First-principles data

Formula	Space group	Case	Method	Remark	Result	measured
CoAgSi4 (cobalt silver silicide)	R-3m, no. 166	(11-20) surface plane, 3.8 Å film	SevenNet-0 (machine-learned potential)	-	surface energy γ 0.79 J m⁻²	-
ordered W0.25Mo0.75	P4/mmm, no. 123	Nb incorporated on the W sublattice (NbW), under +1.5% of biaxial strain in the (001) plane, 12.5% Nb	DFT (PBEsol)	-	D(E) averaged from about 0.4 eV below to about 0.4 eV above E_F 0.584 states/eV per atom	-
Ni3Ga2Sb2	C2/m	(110) surface, 3.6 Å film	DFT (PBE)	-	mean nearest-neighbour (NN) spacing 2.369 Å; vertical distance between the film's topmost and bottommost nuclei 2.898 Å; smallest interatomic separation 2.320 Å	-
akimotoite (MgSiO3)	-	(0001) surface plane, 9.1 Å film	RPBE+D3	-	computed E_gap 3.70 eV	bulk MgSiO3 (enstatite, Pbca): band gap 8.8 eV (300 K, normal-incidence specular reflectance)
zinc-blende BP(110) surface	F-43m, no. 216	6.4 Å film	DFT (PBEsol)	-	ionization potential 5.76 eV	-
ordered Ge0.125Si0.875	P-43m, no. 215	neutral vacant Si site (VSi) (next to 4 Si), 32-atom cell, Ge-rich	r2SCAN meta-GGA	doubtful: it includes the strain energy of another functional's geometry	defect formation enthalpy ΔH_f 4.18 eV	-
ScGaO3 (scandium gallium oxide)	R3c, no. 161	-	r2SCAN meta-GGA	doubtful: it includes the strain energy of another functional's geometry	heat of formation -2.92 eV atom⁻¹	-
cubic SrTiO3	Pm-3m	Nb substituting for Ti, 1 in 8	DFT (PBEsol)	doubtful	total magnetization of the cell 0.107 Bohr magnetons; largest local spin magnetic moment μ_spin 0.025 Bohr magnetons	-
ordered Si0.5Ge2.5C	P-42m, no. 111	P incorporated on the Ge sublattice (PGe) (next to 4 Ge), 1 in 20	GFN1-xTB (tight binding)	-	D(E) averaged from about 0.4 eV below to about 0.4 eV above E_F 0.102 states/eV per atom	-
Y3AlN4	R-3m	(11-20) surface, 8.3 Å film	HSEsol	-	computed E_gap 1.40 eV	-
NiAl7 intermetallic	P-6m2, no. 187	(11-20) surface plane, 4.2 Å film	DFT (PBE)	-	computed E_gap 0.00 eV	-
Cd3ZnSe4	Cm	-	DFT (PBEsol)	without LO-TO splitting	highest Γ-point phonon frequency 198 1/cm	-
ordered Sn0.5Ge0.5F2	C222_1, no. 20	-	DFT (PBE)	-	density 3.835 g/cc; mean nearest-neighbour (NN) spacing 2.007 Å; cell length a 7.216 Å; cell length b 7.584 Å; unit-cell parameter c 8.460 Å; average bond length from Sn to its 4 closest atoms 2.264 Å	-
ordered Ge0.5SiSn0.5C(11-20) surface	P3m1, no. 156	3.5 Å film	DFT (PBE)	doubtful: it includes the strain energy of another functional's geometry	surface energy γ 0.72 J m⁻²	-
ordered W0.75Mo0.25S2	P-6m2, no. 187	-	vdW-DF-cx	-	computed maximum bandgap in the neighbourhood of the Fermi energy 0.812 eV; computed occupied-unoccupied gap 0.812 eV	W0.75Mo0.25S2 (alloy, P63/mmc): band gap 2.27 eV (1 layer, 300 K, scanning tunnelling spectroscopy)
AgCl (silver chloride)	-	film with its surfaces parallel to the (001) planes, about 11 Å thick	PBE0@PBE	-	ionization potential 6.97 eV	-
Fe2GeS2Se	Pc	-	MACE-MPA-0 (machine-learned potential)	-	G_VRH 87.97 GPa; Hill Young's modulus E_H 208.5 GPa; Poisson's ratio (Voigt–Reuss–Hill average) 0.185; aggregate compressional wave velocity V_P 6.051 km s⁻¹; isotropic aggregate V_S 3.762 km s⁻¹; Debye temperature Θ_D from the average sound velocity 505.4 K	-
L12 Pt3Zn(111) surface	Pm-3m, no. 221	6.7 Å film	DFT-LDA	-	D(E) averaged from about 0.2 eV below to about 0.2 eV above E_F 0.968 states/eV per atom	-
GeSb2Te4	R3m, no. 160	2D slab, 2 layers	r2SCAN meta-GGA	doubtful: the gap is so narrow that the bands may be crossed or inverted	computed E_gap 0.10 eV	-
YLuO3	C2/m	-	r2SCAN+D3(BJ)-ATM	-	m_h* (harmonic average over directions) 0.988 m_e	-
Cs2LiGaF6 (cesium lithium gallium fluoride)	P-3m1, no. 164	neutral vacant F site (VF), 30-atom cell	DFT (PBEsol)	-	mean outward relaxation of the nearest neighbours around the defect 0.048 Å; maximum host-atom displacement 0.294 Å	-
FeB-type TiSi	-	-	DFT (PBEsol)	-	heat of formation -0.85 eV atom⁻¹	formation enthalpy -39.2 kcal/mol (orthorhombic)
SbAs3N4	-	2D slab	DFT (PBE)	doubtful	ionization potential 4.78 eV	-
antifluorite Na2O	-	neutral vacant Na site (VNa), 48-atom cell	r2SCAN+rVV10	-	total magnetization of the cell 1 Bohr magnetons; largest local spin magnetic moment μ_spin 0.151 Bohr magnetons	-
Sb2SeTe2	R3m, no. 160	2D slab, 2 layers	r2SCAN+D4	-	conduction-band effective mass 0.12 m_e	-
In3P2Sb	I-4m2	(100) surface, 6.6 Å film	r2SCAN+D3(BJ)	-	E_vac − E_CBM 4.46 eV	-
InAlP2	P3m1	neutral Al vacancy (site 1 of 2), 32-atom cell, from the pure elements	DFT (PBE)	doubtful	defect formation enthalpy ΔH_f 4.58 eV	-
full-Heusler TiAlRu2(110) surface	-	4.3 Å film	DFT (PBEsol)	-	surface energy γ 2.61 J m⁻²	-
MoSSe	Pnma, no. 62	2D slab, 2 layers	HSE06@PBE	-	E_vac − E_CBM 3.68 eV	-
MnS (manganese sulfide)	R-3m, no. 166	Fe incorporated on the Mn sublattice (FeMn), 1 in 14	r2SCAN meta-GGA	doubtful: it includes the strain energy of another functional's geometry	substitution energy E_sub 1.68 eV	-
RuIrSi4	R-3m	(11-20) surface, 8.0 Å film	PET-OMat-S (machine-learned potential)	-	surface energy γ 1.27 J m⁻²	-
Si2CGe	R3m	B substituting for Si (3-fold site), 1 in 14	DFT-LDA	doubtful: it includes the strain energy of another functional's geometry	substitution energy E_sub 0.99 eV	-